DFT results

At the WC level, Ni3Ag3Sn2 [P-4m2] shows an E_f of 0.0 eV atom⁻¹.
As measured, unstrained AgCuS (room-temperature orthorhombic (beta), Cmc21) has a band gap of 0.9 eV (optical diffuse reflectance). According to MS2, AgCuS [Cmcm] (-1.2% uniaxial strain along [100]) has a calculated minimum vertical band gap of 0.274 eV.